Crystal, Symmetry, observed, Theory, Result
AgAl(SO4)2, C2/m, -, r2SCAN+rVV10, ΔEf -1.8 eV atom⁻¹
Sc3MgIn4, I4/mmm, -, r²SCAN, ρ 5.81 g/cm3; formation energy ΔEcp relative to the most competing phases 23 meV per atom; atomization energy per atom 3.39 eV atom⁻¹; DOS at the Fermi level 0.47 per eV per atom
wurtz-stannite copper zinc silicon sulfide (120), -, -, r2SCAN+rVV10, specific surface energy 0.5 J/m2
InAl2Sb3, Cc, -, r2SCAN+rVV10, G 29 GPa; Young modulus 73 GPa
ZrTiC, C2/m, -, the RPA on formation and cohesion (on r2SCAN's orbitals), E_coh (RPA) 6.56 eV atom⁻¹
ScMgMo, P4/nmm, -, r²SCAN, G 47 GPa; Young modulus 117 GPa
K2HgGeSe4, I-42m, -, HSE06, computed Eg (direct) 2.51 eV; computed energy gap including spin-orbit interaction 2.31 eV
Tl2HgSnTe4, I-42m, -, HSE06, computed band gap 0.5 eV
realgar (tetraarsenic tetrasulfide), -, -, r2SCAN+rVV10, magnetic moment 0.0 μ_B/atom
monoclinic NiCo2Se4, C2/m, -, PBEsol+DMFT at 600 K with a fixed double counting, "DMFT magnetic-ion character of the band-edge states (lesser of the two edge values, 0 if there is no gap or a broad band defines it) 0.00 %"
arsenic, I-43m, "As (R-3m): volume = 21.33 Å³/atom (78 K, diffraction)", r2SCAN+rVV10, atomic volume 32 Å³ per atom
LaPd5Sb, P4/mmm, -, r2SCAN+rVV10, ΔEf -0.6 eV atom⁻¹
Li4Ca2MgSi2N6, C2/m, -, r²SCAN, G 90 GPa; Young modulus 212 GPa
Ta2N, P-31m, -, r²SCAN, critical strain at the ideal tensile strength 40 %; σ_ideal (tension ∥ c) 54.0 GPa
Sn2Te3, R-3m, -, optB86b-vdW, ρ 6.53 g/cm3; formation energy ΔEcp relative to the most competing phases 30 meV per atom; DOS at the Fermi level 0.49 per eV per atom
Cs3CoI5, Pnma, -, r2SCAN+U+rVV10, magnetic moment 0.0 μ_B/atom